Calculated properties

crystal; space group; measured; theory; remark; result
rocksalt KF; -; a = 5.34 Å (298 K, x-ray diffraction); LAK; -; a-axis lattice constant 5.276 angstrom
CsCl-type CsAu; Pm3̄m; -; optB86b-vdW; -; computed smallest direct band-gap energy Eg,dir 1.58 eV
perovskite KZnF3; Pm-3m; a = 4.055 Å; HSE06+D3; -; a-axis lattice constant 4.041 angstrom
corundum-type Mg4Ta2O9; P-3c1; volume 10.82 Å³/atom (diffraction); DFT (PBEsol); -; mean atomic volume 11 Å3/atom
MgBr2; P-3m1; a = 3.83, c = 6.27 Å (CdI2 type (C6)); SCAN; -; "a-axis lattice constant 3.834 angstrom; lattice parameter c 6.448 angstrom"
alpha-NaVO₃; -; formation enthalpy -1151 kJ/mol (298 K); optB88-vdW; -; E_f -2.5 eV per atom
uraninite (UO₂); -; C44 64.1 GPa (cubic, single crystal, 298 K); vdW-DF-cx; -; "stiffness matrix element C33 392 GPa; stiffness matrix element C44 78.1 GPa; stiffness matrix element C66 78.1 GPa"
cubic Ca₃Fe₂Si₃O₁₂; Ia3̄d; a = 12.048 Å (298 K, X-ray powder diffraction); RPBE; -; a-axis lattice constant 12.321 angstrom
cubic RbBH₄; F4̄3m; -; r²SCAN+rVV10; -; atomization energy per atom 3.20 eV per atom
orthorhombic BaHo₂ZnO₅; Pnma; -; HSE06+D3; 4f levels left out; computed smallest direct band-gap energy Eg,dir 4.73 eV
hexagonal Ti₃AlC₂; P6₃/mmc; bulk modulus 156 GPa (MAX phase); rVV10; -; bulk modulus 156 GPa
Heusler Ni₂TiAl; -; a = 5.86 Å (L2_1); rev-vdW-DF2; -; a-axis lattice constant 5.865 angstrom